Computed values

- (100) CoPt2Ni surface in No. 139, t_film = 5.7 Å: HSE06 hybrid DFT (remark: doubtful: the cells may be in different spin or electronic states, so their differences needn't come from the stated change) density of states within about 0.2 eV of the Fermi level 0.354 states/eV per atom, spin polarisation near the Fermi level -43.62 %, largest spin moment on one atom 2.605 μB
- Al8C3N4 in R-3m, Se substituting for C (4-fold site), 1 in 12: r2SCAN meta-GGA density of states within about 0.4 eV of the Fermi level 0.049 states/eV per atom
- TiCo3 in No. 139: MEAM (force field) volume 11.6 Å³/atom [experimental value: TiCo3 (Pm-3m): volume = 11.38 Å³/atom (diffraction)]
- V4W5 in No. 139: r2SCAN+SOC density of states within about 0.4 eV of the Fermi level 0.808 states/eV per atom
- (100) Ag4In5 surface in No. 12, t_film = 5.0 Å: HSE06 hybrid DFT (remark: doubtful: it includes the strain energy of another functional's geometry) surface energy 0.58 J/m2
- RhHg2 in No. 123: r2SCAN meta-GGA density of states within about 0.4 eV of the Fermi level 0.383 states/eV per atom
- Mn2Fe5Co in No. 160, Ni incorporated on the Fe sublattice (Ni_Fe) (site 5 of 5), x_Ni = 20%: r2SCAN+rVV10 density of states within about 0.4 eV of the Fermi level 1.512 states/eV per atom
- In2Si2O7 in C2/m, Mo substituting for In, 1 in 6: HSE06 hybrid DFT calculated widest gap near the Fermi level 2.442 eV, calculated gap between filled and empty levels 2.272 eV, net spin moment of the cell 3 μB